DFT results

Measurements on unstrained Mo3Te4 (R-3) find a volume of 24.94 Å³/atom (293 K, diffraction). Calculations on Mo3Te4 (R-3) (+1% uniaxial strain along [0001]) with r2SCAN+D3(BJ)-ATM yield an average volume per atom of 25.8 Å3/atom.

With HSE06, we obtain for cubic MnCo2Ge (Fm-3m, No. 225) (+1% isotropic strain within the (111) plane) an average volume per atom of 12.0 Å3/atom.

Calculations on triclinic Cu4Hg2SiGeS4Se4 (P1, No. 1) (pressurized to 8 GPa) with r2SCAN yield an average volume per atom of 19.3 Å3/atom.

With mBEEF, we obtain for tetragonal HfFe2B2 (I4/mmm, No. 139) an average volume per atom of 10.2 Å3/atom.

In the lab, unstrained GaS (P63/mmc) shows a volume of 21.57 Å³/atom (diffraction). Calculations on beta-GaS (P63/mmc) (-1.5% uniaxial strain along [11-20]) with r2SCAN+D3(BJ) yield an average volume per atom of 21.3 Å3/atom.

With MACE-MPA-0 (machine-learned potential), we obtain for tetragonal PtNi2Ga (I-4m2, No. 119) (pressurized to 2.5 GPa) an average volume per atom of 12.6 Å3/atom.

Calculations on tetragonal K2NaSbO4 (I-4, No. 82) with r2SCAN yield an average volume per atom of 18.1 Å3/atom.

With PBEsol, we obtain for rhombohedral Cu3AuS2 (R32, No. 155) an average volume per atom of 18.2 Å3/atom.

Measurements on YbB12 (Fm-3m) find a volume of 7.98 Å³/atom (160 K, diffraction). With PBEsol+D3(BJ)-ATM, we obtain for YbB12 (Fm-3m) an average volume per atom of 7.8 Å3/atom.

With SevenNet-0 (machine-learned potential), we obtain for monoclinic Sr3MoO6 (P2_1/c, No. 14) an average volume per atom of 15.2 Å3/atom.

With PET-OMat-S (machine-learned potential), we obtain for orthorhombic La4Sc4Ge4CN (Cmmm, No. 65) (uniaxially strained by +1.6% along [100]) an average volume per atom of 23.0 Å3/atom.

Calculations on tetragonal W5Ta (P4/mmm, No. 123) with PBEsol yield an average volume per atom of 16.0 Å3/atom.